TaVSn2S6TeSe (No. 156)
functional: rVV10
V/N: 23.2 Å³/atom

chalcopyrite MgSnAs2 (I-42d)
functional: r2SCAN+D3(BJ)
V/N: 27.2 Å³/atom

Mg3Sb2 (No. 164)
functional: PET-MAD-S 1.6 (machine-learned potential)
V/N: 26.1 Å³/atom
lab value: volume 26.18 Å³/atom (diffraction)

Ca3ZnO4 (No. 221)
functional: GGA-PBEsol
V/N: 12.7 Å³/atom

InGaNAs (No. 156), +1% [0001] uniaxial strain
functional: PBE+D3(BJ)
V/N: 19.4 Å³/atom

antifluorite Mg2Ge (No. 225)
functional: PW91
V/N: 22.3 Å³/atom

HfTiN (No. 65), +3.6% [001] uniaxial strain
functional: GGA-PBE
V/N: 14.3 Å³/atom

CaZnAsF (No. 187), under 6 GPa pressure
functional: GGA-PBE
V/N: 22.9 Å³/atom

VBGe2 (No. 160)
functional: PET-OMat-S (machine-learned potential)
V/N: 14.2 Å³/atom

MoReS4 (No. 164)
functional: PBE+D3(BJ)
V/N: 17.0 Å³/atom

SrHfCu2Sb4 (No. 99)
functional: PET-MAD-S 1.6 (machine-learned potential)
V/N: 23.0 Å³/atom

Sr2ZrTiO6 (No. 123)
functional: MACE-MPA-0 (machine-learned potential)
V/N: 13.6 Å³/atom

HAlO2 (No. 36), (010) plane strained biaxially by +0.8%
functional: PBE+D3(BJ)
V/N: 8.1 Å³/atom
lab value: unstrained HAlO2 (Cmc21): volume 8.16 Å³/atom (diffraction)

MgRu6As2P2 (No. 38)
functional: GGA-PBE
V/N: 14.5 Å³/atom

K2YAgBr6 (No. 225)
functional: GGA-PBEsol
V/N: 33.4 Å³/atom

In2BSb3 (No. 44)
functional: GGA-PBEsol
V/N: 28.0 Å³/atom

MgSnSi2O7 (No. 5)
functional: GGA-PBE
V/N: 11.6 Å³/atom

Au6AsPO8 (No. 195)
functional: r²SCAN
V/N: 14.4 Å³/atom

K (Fm-3m)
functional: GGA-PBE
V/N: 63.3 Å³/atom
lab value: K (Im-3m): volume 75.62 Å³/atom (diffraction)

CaV2As2 (P-3m1)
functional: DFT-LDA
V/N: 18.4 Å³/atom

LiAgCO3 (No. 14), P21 atomic arrangement with 83% mixed pairs
functional: GGA-PBEsol
V/N: 11.8 Å³/atom

Hg4Zn4S5Se3 (No. 8), +1% [100] uniaxial strain
functional: Stillinger-Weber (force field)
V/N: 23.6 Å³/atom

SiSe2 (P3121), -0.5% biaxial strain in the (0001) plane
functional: RPBE
V/N: 28.2 Å³/atom
lab value: unstrained SiSe2 (Ibam): volume 28.28 Å³/atom (diffraction)

anatase HfO2 (I41/amd)
functional: GGA-PBEsol
V/N: 13.8 Å³/atom
lab value: HfO2 (P21/c): volume 11.53 Å³/atom (diffraction)

Ti4CN3 (No. 12), (010) plane strained biaxially by +1%
functional: GGA-PBE
V/N: 9.9 Å³/atom

GeSb2S2Te2 (No. 160)
functional: r2SCAN+rVV10
V/N: 27.0 Å³/atom

Si7C (Amm2), -2.4% biaxial strain in the (001) plane
functional: r²SCAN
V/N: 16.9 Å³/atom

Nb2O5 (I4/mmm), at 5 GPa
functional: SevenNet-l3i5 (machine-learned potential)
V/N: 19.0 Å³/atom
lab value: Nb2O5 (C2/c) at ambient pressure: volume 11.91 Å³/atom (diffraction)

RuCo5 (No. 38), (100) plane strained biaxially by -1.5%
functional: GGA-PBEsol
V/N: 10.6 Å³/atom

PtCu2Al3 (No. 123)
functional: r²SCAN
V/N: 13.5 Å³/atom

YBaCuFeO5 (No. 99), (001) plane strained biaxially by -1.5%
functional: GGA-PBE
V/N: 13.0 Å³/atom

Ti4Si3Ge (P2/m), +2.4% biaxial strain in the (001) plane
functional: revPBE
V/N: 15.8 Å³/atom